[r2SCAN+U] NaVF3 (R3c): calculated least direct gap = 2.53 eV
[DFT-HSE06] TlBa2O3Br (P4/nmm, No. 129): calculated least direct gap = 2.18 eV
[DFT-HSE06] Cs2GeBrF5 (I4mm, No. 107): calculated least direct gap = 5.50 eV
[PBE0] CsHfF5 (Amm2): calculated least direct gap = 9.47 eV, density = 3.91 g/cm³, energy above competing phases = 44 meV/atom
[HSEsol] La2IBr2 (C2/m, No. 12): calculated least direct gap = 0.82 eV, density = 5.34 g/cm³, energy above competing phases = 59 meV/atom
[DFT-HSE06] KAgAu2Se2 (C2/c, No. 15): calculated least direct gap = 2.20 eV, density = 6.27 g/cm³, energy above competing phases = -13 meV/atom
[DFT-HSE06] Ba2AuBi (Fm-3m, No. 225): calculated least direct gap = 1.18 eV
[r2SCANh] Li2MgZnP2 (P-4m2, No. 115): calculated least direct gap = 2.18 eV, density = 2.75 g/cm³, energy above competing phases = 18 meV/atom
[DFT-HSE06] NaRaSF (P4/nmm, No. 129): calculated least direct gap = 3.96 eV
[DFT-HSE06] KHPOF5 (P21): calculated least direct gap = 8.02 eV
[DFT-HSE06] InCl (indium(I) chloride) (Cmcm, No. 63): calculated least direct gap = 1.57 eV
[r2SCAN+U+rVV10] Rb2NaCrCl6 (Fm-3m, No. 225): calculated least direct gap = 2.85 eV
[r2SCAN+U] BiMnVO5 (P-1, No. 2): calculated least direct gap = 2.08 eV [expt.: band gap = 1.8 eV (powder, diffuse reflectance)]
[DFT-HSE06] BiScSe3 (C2/m, No. 12): calculated least direct gap = 1.86 eV
[DFT-r2SCAN] Sr2Sc2B2O5(BO3)2 (P-1, No. 2): calculated least direct gap = 5.07 eV
[DFT-HSE06] LuTlPo2 (P63/mmc, No. 194): calculated least direct gap = 1.50 eV